DFT results

rVV10 predicts that AsSe2 (#4) has a volume of 26.1 Å³ per atom.
As measured, unstrained Si (Fd-3m) has a volume of 20.02 Å³/atom (diffraction). LDA predicts that open-framework silicon (Si24) (biaxially strained by -0.5% in the (010) plane) has a volume of 21.0 Å³ per atom.
MS1 predicts that Mg4SnTe5 (#71) has a volume of 27.5 Å³ per atom.
HSE06 gives GeRu4Si3Sr2 (#38) (under 5 GPa) a volume of 17.4 Å³ per atom.
PBEsol gives GaIn2Zr (#139) (under 1 GPa) a volume of 19.9 Å³ per atom.
r²SCAN gives AgPoRb (#129) a volume of 35.5 Å³ per atom.
PBEsol predicts that Co2La2PbSi (#99) has a volume of 21.4 Å³ per atom.
PET-OMAD-S (machine-learned potential) gives MoTi2 (#139) a volume of 15.9 Å³ per atom.
PBEsol predicts that Nb3V2Cr (Cmmm) (+2.4% biaxial strain in the (001) plane) has a volume of 15.3 Å³ per atom.
r²SCAN predicts that Mg4O5Zn (#87) has a volume of 9.3 Å³ per atom.
PET-MAD-S 1.6 (machine-learned potential) gives AlGaIn2Se4 (#5) a volume of 28.2 Å³ per atom.
optPBE-vdW predicts that CsRbBr2F2 (I4mm) (at 2 GPa) has a volume of 27.4 Å³ per atom.
r²SCAN gives VCuAl2 (P4/mmm) a volume of 13.4 Å³ per atom.
LDA gives TiCoPtGa (I-4m2) (at 4 GPa) a volume of 12.8 Å³ per atom.
PBEsol predicts that Au3Pd (#69) has a volume of 16.3 Å³ per atom.
PET-MAD-S 1.6 (machine-learned potential) gives Ga5InSb6 (#146) a volume of 29.9 Å³ per atom.